First-principles data

[GW (G₀W₀@PBE)] cubic PbTiO3 (space group Pm-3m): calculated band-gap energy = 3.04 eV
[LDA] β-tetraphosphorus pentasulfide, uniaxial strain ∥ [001]: +1.5%, transverse dimensions constant: calculated band-gap energy = 2.08 eV
[HSE06] Sc2GaN3 (space group P-3m1), -0.75% biaxial strain in the (0001) plane: calculated band-gap energy = 1.92 eV
[r²SCAN] CaBAs (space group C2/m), -3.6% biaxial strain in the (001) plane: calculated band-gap energy = 0.00 eV
[HSE06] diamond-cubic germanium, under an applied pressure of 3 GPa (remark: doubtful: the step to a band edge, which was taken from another method's bands, may not hold here): calculated band-gap energy = 0.83 eV
[HSE06@PBE] ordered AlSe0.75S0.25 (space group Cm, No. 8): calculated band-gap energy = 1.95 eV
[TPSS] ordered Si0.5Ge2.5N4 (space group Pm, No. 6), -1% biaxial strain parallel to (010): calculated band-gap energy = 2.78 eV
[optB86b-vdW] Ca2SbPS6 (space group Fm-3m, No. 225): calculated band-gap energy = 0.00 eV
[PBEsol] LiRuIn2 (space group Fm-3m), +1.5% biaxial strain in the (110) plane: calculated band-gap energy = 0.00 eV
[GLLB-SC] 2H-carborundum (space group P6_3mc, No. 186), -3% uniaxial strain parallel to [1-100]: calculated band-gap energy = 3.46 eV; vs experimental value: unstrained SiC (2H, P63mc): band gap = 3.2 eV
[PBE0] rock-salt SrSe (space group Fm-3m): calculated band-gap energy = 4.13 eV; vs experimental value: optical gap = 3.73 eV (NaCl type, 300 K, absorption edge)
[r2SCAN+rVV10] RuNi3Ge3Si (space group Pm, No. 6), -1.2% biaxial strain parallel to (001): calculated band-gap energy = 0.00 eV
[PBEsol] HfTaNi2 (space group P4/mmm, No. 123): calculated band-gap energy = 0.00 eV
[SCAN] ordered Ga0.5Al0.5N (space group P3m1, No. 156), +2% biaxial strain parallel to (0001): calculated band-gap energy = 2.83 eV
[WC] Fe5Pd4Pt (space group P4/mmm): calculated band-gap energy = 0.00 eV
[LDA] zinc-blende ZnSe (space group F-43m): calculated band-gap energy = 1.21 eV; vs experimental value: band gap = 2.58 eV (sphalerite, at Γ)
[AM05] MgCr4O8 (space group F-43m, No. 216), in the ferromagnetic phase: calculated band-gap energy = 0.00 eV
[PBE] LuScSi2O7 (space group C2, No. 5), under an applied pressure of 8 GPa: calculated band-gap energy = 4.93 eV
[vdW-DF-cx] HfPd2Te4Se2 (space group P3m1, No. 156), -0.8% biaxial strain parallel to (0001): calculated band-gap energy = 0.00 eV
[PBEsol+D3] Zn6SeS2Te3 (space group P31m), +1.6% biaxial strain in the (0001) plane: calculated band-gap energy = 0.44 eV
[PBE] TaNb2C3 (space group P-6m2, No. 187), -1.2% biaxial strain parallel to (0001): calculated band-gap energy = 0.00 eV
[PBE0] Pb2BiTaS6 (space group C2/m, No. 12): calculated band-gap energy = 1.73 eV
[r2SCAN+rVV10] Ti3MoSi3Ge (space group Pm), -1% uniaxial strain along [100]: calculated band-gap energy = 0.00 eV
[AM05] Fe4N (space group P-43m): calculated band-gap energy = 0.00 eV
[SCAN] RbPbI2Br (space group P4/mmm): calculated band-gap energy = 1.55 eV
[PBE] CaF2-type nickel disilicide, +2% uniaxial strain parallel to [111]: calculated band-gap energy = 0.00 eV
[GFN1-xTB (tight binding)] ordered WSe1.5S0.5 (space group Cm, No. 8), +1.6% biaxial strain parallel to (001): calculated band-gap energy = 1.38 eV
[HSE06] NaCl-type lithium bromide: calculated band-gap energy = 6.35 eV; vs experimental value: optical gap = 7.2 eV (lowest absorption peak)
[PBE] VHfTaC3 (space group P3m1), +1.5% biaxial strain in the (0001) plane: calculated band-gap energy = 0.00 eV
[PBEsol] B4As3Sb (space group Cm, No. 8), -2% biaxial strain parallel to (001): calculated band-gap energy = 0.53 eV
[PBEsol] Bi2VSbO8 (space group I-4, No. 82), lattice fixed to that of Bi2VAsO8: calculated band-gap energy = 2.04 eV
[PBE] yttrium orthoscandate (YScO3) (space group C2/m, No. 12), under an applied pressure of 12 GPa: calculated band-gap energy = 3.94 eV; vs experimental value: YScO3 (amorphous): band gap = 6.0 eV (film)